Computed values

| crystal | space group | system | theory | remark | result | lab value |
|---|---|---|---|---|---|---|
| Cd5SSe2Te2 | R3m | - | DFT-PBEsol | doubtful | VRH shear modulus G 13.97 GPa; Young's modulus E in the Hill approximation 38.19 GPa; C11 69.55 GPa; C12 39.41 GPa; C13 33.61 GPa; C33 77.78 GPa | - |
| B3 Ga1 P4 | P4̄3m | - | MACE-MPA-0 (machine-learned potential) | - | VRH shear modulus G 62.63 GPa; Young's modulus E in the Hill approximation 160.3 GPa; C11 174.9 GPa; C12 94.68 GPa; C44 84.44 GPa; Poisson's ratio (Voigt–Reuss–Hill average) 0.280 | - |
| C8 Ta3 Ti4 V1 | C2/m | - | PET-OMAD-S (machine-learned potential) | - | VRH shear modulus G 164.7 GPa; Young's modulus E in the Hill approximation 409.4 GPa; Poisson's ratio (Voigt–Reuss–Hill average) 0.243; aggregate compressional wave velocity VP 7.341 km s⁻¹; S-wave velocity of the polycrystalline material 4.275 km s⁻¹; elastic-constant Debye temperature TD 652.1 K | - |
| In1 N2 Y1 | C2/m | C2/m site ordering | PET-OMat-S (machine-learned potential) | - | VRH shear modulus G 89.30 GPa; Young's modulus E in the Hill approximation 222.7 GPa; maximum zone-centre vibrational frequency of the computational cell 578.2 cm⁻¹; configurational energy (Cm ordering taken as zero) 14.81 meV atom⁻¹; Poisson's ratio (Voigt–Reuss–Hill average) 0.247; aggregate compressional wave velocity VP 6.212 km s⁻¹ | - |
| Pb4 Se5 Sn1 | I4/mmm | - | GFN1-xTB (tight binding) | - | VRH shear modulus G 46.39 GPa; Young's modulus E in the Hill approximation 120.2 GPa; C11 162.9 GPa; C12 130.4 GPa; C13 1.48 GPa; C33 287.8 GPa | - |
| zincblende GaSb | - | - | PET-OMat-S (machine-learned potential) | - | VRH shear modulus G 29.90 GPa; Young's modulus E in the Hill approximation 73.63 GPa; C11 73.91 GPa; C12 31.56 GPa; C44 37.68 GPa; Poisson's ratio (Voigt–Reuss–Hill average) 0.231 | shear modulus = 35.4 GPa (zincblende, isotropic polycrystal average), Young's modulus = 88 GPa (zincblende, isotropic polycrystal average), C11 = 88.5 GPa (cubic, 298 K), C12 = 40.23 GPa (single crystal, 300 K), C44 = 43.3 GPa (single crystal, 298 K, adiabatic), Poisson's ratio = 0.248 (isotropic average of measured elastic constants) |
| ScSi2NbO8 | I-4m2 | - | MACE-MPA-0 (machine-learned potential) | - | VRH shear modulus G 86.53 GPa; Young's modulus E in the Hill approximation 226.7 GPa; C11 339.3 GPa; C12 72.35 GPa; C13 140.8 GPa; C33 445.5 GPa | - |
| Fe1 Ni1 O6 Si2 | R3̄ | - | MACE-MPA-0 (machine-learned potential) | - | VRH shear modulus G 36.20 GPa; Young's modulus E in the Hill approximation 98.00 GPa; C11 224.2 GPa; C12 105.7 GPa; C13 61.46 GPa; C33 141.3 GPa | - |